{"formula": "cesium gold antimonide (Cs₂AuSb)", "sg": "Cmcm", "xc": "r²SCAN", "a [Å]": 11.72, "lattice constant b [Å]": 7.986, "cell parameter along the c axis [Å]": 7.284, "density [g/cm3]": 5.695, "mean nearest-neighbor separation [Å]": 3.175, "average distance between Sb and its 2 nearest neighbours [Å]": 2.661}
{"formula": "barium lutetium iron oxide (Ba₂LuFeO₆)", "sg": "Fm3̄m", "xc": "r²SCAN", "remark": "not the ground state", "net magnetization [Bohr magnetons per atom]": 0.3}
{"formula": "InAlTe3", "sg": "C2/m", "xc": "BEEF-vdW", "mean atomic volume [Å³/atom]": 37}
{"formula": "HfAuZn₂ intermetallic", "sg": "Fm3̄m", "xc": "rSCAN", "mean atomic volume [Å³/atom]": 16}
{"formula": "AgCuB₂S₂Se₂", "sg": "C2", "case": "under biaxial strain of +0.8% in the (010) plane", "xc": "HSE06", "calculated Eg^dir [eV]": 2.796}
{"formula": "MgInAlTe4", "sg": "I-4", "case": "-2% uniaxial strain along [100]", "xc": "PBEsol", "strain energy [meV per atom]": 0.951, "σ (uniaxial, tension positive) [GPa]": -0.453}
{"formula": "rubidium hexafluororuthenate(V) (RbRuF₆)", "sg": "R3̄m", "xc": "MGGAC", "largest atomic spin magnetic moment [μB]": 2.295}
{"formula": "francium molybdenum copper iodide (Fr₂MoCuI₆)", "sg": "Fm3̄m", "case": "under an applied pressure of 1 GPa", "xc": "PBE0", "remark": "not the ground state", "mean atomic volume [Å³/atom]": 37}
{"formula": "barium calcium iridium nitride (BaCaIr₂N₂)", "sg": "P4̄m2", "xc": "r²SCAN", "basal-plane ρe-ph at 300 K [uOhm cm]": 3.326, "EPC constant λ": 0.138}
{"formula": "SrAu2O2", "sg": "I41/amd", "xc": "PBEsol", "E_form [eV per atom]": -1.1}
{"formula": "Ti4AsPS4", "sg": "P2/m", "xc": "HISS", "remark": "doubtful: it includes the strain energy of another functional's geometry", "energy of mixing ΔE_mix (reference states: Ti₂PS₂ and Ti₂AsS₂, both in space group R3̄m) [meV per atom]": 1.153}
{"formula": "lanthanum scandium vanadium oxide (LaScV₂O₈)", "sg": "I4̄m2", "xc": "HSE06", "remark": "doubtful: it includes the strain energy of another functional's geometry", "energy of mixing ΔE_mix (reference states: LaVO₄ and ScVO₄, both in space group I41/amd) [meV per atom]": 63.55}
{"formula": "InS", "sg": "Pnnm", "case": "+0.5% biaxial strain in the (001) plane", "xc": "MACE-MPA-0 (machine-learned potential)", "mean atomic volume [Å³/atom]": 25, "experiment": "unstrained InS (Pnnm): volume 23.29 Å³/atom (diffraction)"}
{"formula": "SrCuSn3", "sg": "I4mm", "xc": "OFR2", "mean atomic volume [Å³/atom]": 25}
{"formula": "TiSrBaSeS₃", "sg": "P2₁", "xc": "HSE06", "highest phonon frequency at q = 0 for the cell used in the calculation [cm⁻¹]": 470.4}
{"formula": "zinc cadmium tin oxide (ZnCdSn₃O₈)", "sg": "Cm", "xc": "HSE06", "calculated bandgap [eV]": 3.0}
{"formula": "CuAu-ordered Ga₂PAs", "sg": "P4̄m2", "xc": "rMS-RPBEl", "mean atomic volume [Å³/atom]": 22}
{"formula": "wurtzite AlAs", "sg": "P63mc", "case": "-3.6% uniaxial strain along [0001]", "xc": "r²SCAN", "average lateral strain [%]": 0.717}
{"formula": "Lu₃Ni₂Au intermetallic", "sg": "P4/mmm", "xc": "MACE-MPA-0 (machine-learned potential)", "elastic tensor component C44 [GPa]": 28.94, "Poisson's ratio (Hill)": 0.320, "longitudinal acoustic velocity (polycrystalline average) [km/s]": 3.344, "transverse sound velocity vt of the polycrystalline aggregate [km/s]": 1.720, "Debye temperature ΘD from the average sound velocity [K]": 213.2}
{"formula": "In₂CuAsSe₂", "sg": "I4̄m2", "case": "under biaxial strain of +3% in the (001) plane", "xc": "PBEsol", "remark": "without LO-TO splitting", "maximum zone-center phonon frequency (no LO-TO splitting) [cm⁻¹]": 214}
{"formula": "In2Ga6Se7S", "sg": "P3m1", "xc": "HSE06+D3(BJ)", "remark": "without LO-TO splitting", "maximum zone-center phonon frequency (no LO-TO splitting) [cm⁻¹]": 329}
{"formula": "magnesium arsenide (MgAs₂)", "sg": "I4₁22", "case": "[110], [001] shear strain component = +1.8%", "xc": "HSE06", "calculated bandgap [eV]": 1.5}
{"formula": "potassium barium strontium iodide (K₂BaSrI₆)", "sg": "R3", "xc": "PBEsol", "remark": "without LO-TO splitting", "maximum zone-center phonon frequency (no LO-TO splitting) [cm⁻¹]": 119}
{"formula": "Zn₃MgSe₃Te", "sg": "Pmm2", "case": "in the CdZn₃Se₃Te lattice", "xc": "HSE06", "calculated bandgap [eV]": 2.1}